Calculated properties

Ba2VSbO6 (P4/mmm) was studied in PBEsol, where its bulk modulus K equals 152 GPa.
TaTiBa2O6 (P4/mmm, No. 123) was studied in MACE-MPA-0 (machine-learned potential), where its bulk modulus K equals 145 GPa.
Within PET-OMat-S (machine-learned potential), ZnMnCa2O6 (P4/mmm, No. 123) is found to have a bulk modulus K of 122 GPa.
Within SevenNet-0 (machine-learned potential), Cd3ZnSe4 (P-43m) is found to have a bulk modulus K of 46 GPa.
Na (Im-3m) was studied in PBEsol, where its bulk modulus K equals 8 GPa. In experiments on it, the bulk modulus is 6.8 GPa (bcc, 298 K).
Within LDA, ordered CsBr0.5I0.5 (P4/mmm, No. 123) is found to have a bulk modulus K of 23 GPa.
Ru3Ag (Cmmm) was studied in MACE-MPA-0 (machine-learned potential), where its bulk modulus K equals 236 GPa.
wurtzite CdTe (P63mc) was studied in PBE, where its bulk modulus K equals 36 GPa. Measurements on CdTe (zincblende, F-43m) find a bulk modulus of 42 GPa (powder, high-pressure XRD).
CdPb2Te3 (P-3m1, No. 164) was studied in RPBE, where its bulk modulus K equals 38 GPa.
Within PET-OMat-S (machine-learned potential), AlSc2N3 (C2/m, No. 12) is found to have a bulk modulus K of 207 GPa.
In5NaS8 (F-43m, No. 216) was studied in PET-MAD-S 1.6 (machine-learned potential), where its bulk modulus K equals 62 GPa.
Within r2SCAN, Nb (Im-3m, No. 229) is found to have a bulk modulus K of 174 GPa. Experimentally, it has a bulk modulus of 170.2 GPa (300 K).